Simulation summary

Within N12, Ta3Sn (P4/mmm) is found to have a volume of 18.2 Å³ per atom. Experimentally, Ta3Sn (Pm-3n) has a volume of 18.36 Å³/atom (diffraction).
Within r2SCAN, SiC (P-6m2) is found to have a volume of 9.0 Å³ per atom. Experiment gives SiC (R3m) a volume of 10.33 Å³/atom (diffraction).
Ag2PbCdCl6 (R3) was studied in LDA, where its volume equals 23.4 Å³ per atom.
Within PET-OMAD-S (machine-learned potential), Ir2NbTaLa (I-4m2, No. 119) is found to have a volume of 20.8 Å³ per atom.
Within SG4, Pt10RhIr (I4/mmm, No. 139) (under 4.5 GPa) is found to have a volume of 14.6 Å³ per atom.
Within Hartree-Fock, In3AlZnCdO8 (R3m, No. 160) is found to have a volume of 12.5 Å³ per atom.
Within r2SCAN-L, Rh2NbW5 (P-4m2, No. 115) is found to have a volume of 15.9 Å³ per atom.
Within PBEsol, PtTa (P4/nmm, No. 129) (biaxially strained by +1.5% in the (100) plane) is found to have a volume of 16.6 Å³ per atom.
Within HSE06+D3, IBr3 (P-1) (at 2 GPa) is found to have a volume of 31.6 Å³ per atom.
gamma′-GaSe (R-3m, No. 166) (biaxially strained by -1.5% in the (0001) plane) was studied in r2SCAN+D3(BJ), where its volume equals 24.0 Å³ per atom. As measured, unstrained GaSe (P63/mmc) has a volume of 24.13 Å³/atom (diffraction).
Within r2SCAN, Na2Rb3I5 (Immm, No. 71) is found to have a volume of 41.8 Å³ per atom.
Sn4GeSe5 (I4, No. 79) was studied in r2SCAN, where its volume equals 26.8 Å³ per atom.